Computed values

Task: estimate the HSE06 hybrid DFT result for tetragonal Ba2MgF6 (barium magnesium fluoride) [I4/mmm, #139] (+1.5% biaxial (001) strain at constant perpendicular cell length).
Answer: theoretical minimum vertical band gap 9.027 eV

Q: What does B3LYP+SOC give for rhombohedral Cu8SF6 [R-3, #148] (remark: doubtful: it relaxed to a cell whose proportions differ from the given one's by over 8%)?
A: The theoretical bandgap is 1.9 eV.

Q: What does DFT (PBEsol) give for orthorhombic Nb2NiSi2 (niobium nickel silicide) [Immm, #71]?
A: The density of electronic states g(E) within roughly 0.2 eV on either side of the Fermi level is 0.295 states/eV per atom, the G_Hill is 134.1 GPa, the VRH Young's modulus is 333.2 GPa, the intraband plasma frequency ω_p (isotropic average) is 2.705 eV, the ρ × λ (directional average) is 26.41 10⁻¹⁶ Ω m² and the Poisson's ratio (Voigt–Reuss–Hill average) is 0.242.

Q: What does r2SCAN meta-GGA give for rhombohedral ordered Hg0.2Zn0.8Te [R3m, #160] (under 1 GPa pressure) (remark: without LO-TO splitting)?
A: The top zone-centre optical mode is 199 cm^-1.

Q: What does HSE12s give for HfGeSe4 [I41/a]?
A: The density of electronic states g(E) within roughly 0.4 eV on either side of the Fermi level is 0.121 states/eV per atom.

Q: What does HSE06 hybrid DFT give for orthorhombic ordered Zn0.5Hg0.5S0.25Se0.5Te0.25 [Pmm2, #25]?
A: The theoretical bandgap is 0.8 eV.

Task: estimate the HSE06 hybrid DFT result for rhombohedral ordered In0.25Ga0.75P0.25As0.75 [R3m, #160] (+1% uniaxial strain parallel to [1-100]).
Answer: theoretical bandgap 0.8 eV

Task: estimate the HSE06 hybrid DFT result for monoclinic SrZn2AlSi (strontium zinc aluminum silicide) [C2, #5].
Answer: theoretical bandgap 0.0 eV

Q: What does HSE06 hybrid DFT give for tetragonal NiTa2S6 (nickel tantalum sulfide) [P42/mnm, #136]?
A: The formation energy per atom is -0.8 eV/atom.

In the lab, GeTe (Fm-3m) shows a volume of 26.81 Å³/atom (diffraction).
Q: What does rSCAN give for rhombohedral GeTe?
A: The average volume per atom is 28 Å³/atom.

Q: What does HSE06 hybrid DFT give for orthorhombic SnHgAg2S2Te2 [Fmm2, #42]?
A: The formation energy per atom is -0.3 eV/atom.

Q: What does MACE-MPA-0 (machine-learned potential) give for Ti3Co4Zn [R-3m]?
A: The G_Hill is 63.59 GPa, the VRH Young's modulus is 170.2 GPa, the C11 is 276.8 GPa, the C12 is 130.8 GPa, the C13 is 116.7 GPa and the C33 is 293.6 GPa.

Q: What does MACE-MPA-0 (machine-learned potential) give for orthorhombic intermetallic Hf4Nb4ZnIn [Cmmm, #65]?
A: The bulk modulus B_0 is 120 GPa.

Q: What does HSE06 hybrid DFT give for tetragonal ordered MgTe0.5Se0.5 [P4/nmm, #129] (superlattice, 2/2 stacking)?
A: The theoretical bandgap is 1.6 eV.

Task: estimate the HSE06 hybrid DFT result for MgAgAs-type PtTiGe (+1.5% uniaxial strain parallel to [110]).
Answer: theoretical bandgap 1.6 eV

Task: estimate the PET-MAD-S 1.6 (machine-learned potential) result for orthorhombic PdK2F3Cl [Amm2, #38].
Answer: minimum optical phonon frequency ω_min at the Γ point (imaginary modes negative) 64.68 cm^-1

Task: estimate the SCAN+rVV10 result for orthorhombic Cl3F [Cmc21, #36].
Answer: formation energy per atom -0.4 eV/atom

Task: estimate the AM05 result for orthorhombic Zn3PdNi2Rh3Al3 [Imm2, #44] (remark: doubtful: it includes the strain energy of another functional's geometry).
Answer: formation energy per atom -0.7 eV/atom

Measurements on V2C (phase not stated) find a formation enthalpy of -0.504 eV/atom (298 K).
Q: What does optPBE-vdW give for epsilon-Fe2N-type V2C?
A: The formation energy per atom is -0.5 eV/atom.

Q: What does r2SCAN meta-GGA give for tetragonal GaKPo2 [I4/mcm, #140]?
A: The average volume per atom is 35 Å³/atom.

Task: estimate the DFT-LDA result for Ba4Zn3AgGe4 [I-42m] (remark: doubtful: it includes the strain energy of another functional's geometry).
Answer: formation energy per atom -0.5 eV/atom

Task: estimate the r2SCAN meta-GGA result for ThNF [R-3m] (+2.25% biaxial strain in the (0001) plane, other dimensions held).
Answer: minimum optical phonon frequency ω_min at the Γ point (imaginary modes negative) 93.39 cm^-1

Task: estimate the DFT (PBEsol) result for orthorhombic Ga3PAs2 [Imm2, #44].
Answer: average volume per atom 22 Å³/atom

Task: estimate the r2SCAN meta-GGA result for orthorhombic intermetallic ZrRuNiZn [Pmmm, #47].
Answer: formation energy per atom -0.4 eV/atom

Task: estimate the DFT (PBEsol) result for BiSO [I4/mmm].
Answer: C33 115.7 GPa and C44 2.05 GPa

Q: What does r2SCAN0 give for orthorhombic ordered AlAs0.6Sb0.4 [Imm2, #44] (+3% biaxial (001) strain at constant perpendicular cell length)?
A: The theoretical minimum vertical band gap is 2.404 eV.

Task: estimate the DFT (PBEsol) result for orthorhombic HfSiGe2O8 [Cmmm, #65].
Answer: minimum optical phonon frequency ω_min at the Γ point (imaginary modes negative) 49.08 cm^-1, relative permittivity ε_r (electronic contribution, averaged over directions) 4.449 and polarization-averaged long-wavelength refractive index 2.109

Q: What does DFT (PBEsol) give for ZnAu2SiS4 [Pmn21]?
A: The theoretical bandgap is 1.3 eV.

Q: What does r2SCAN+D3(BJ)-ATM+SOC give for tetragonal RbBr2 (rubidium bromide) [I4/mmm, #139]?
A: The average volume per atom is 39 Å³/atom.

Task: estimate the DFT (PBEsol) result for hexagonal intermetallic AuGa [P-6m2, #187] (remark: without LO-TO splitting).
Answer: top zone-centre optical mode 157 cm^-1

Task: estimate the HSE06 hybrid DFT result for orthorhombic Ir2Ru2EuBaGe4 [C222, #21].
Answer: average volume per atom 20 Å³/atom

Q: What does r2SCAN meta-GGA give for Hg5S3Te2 [R3m]?
A: The formation energy per atom is -0.2 eV/atom.